Simulation summary

Pb2O3 (space group P21/c), pressurized to 8 GPa / SevenNet-0 (machine-learned potential) / atomic volume: 15 Å³ per atom [experimental value: Pb2O3 (P21/c) at ambient pressure: volume 15.28 Å³/atom (diffraction)]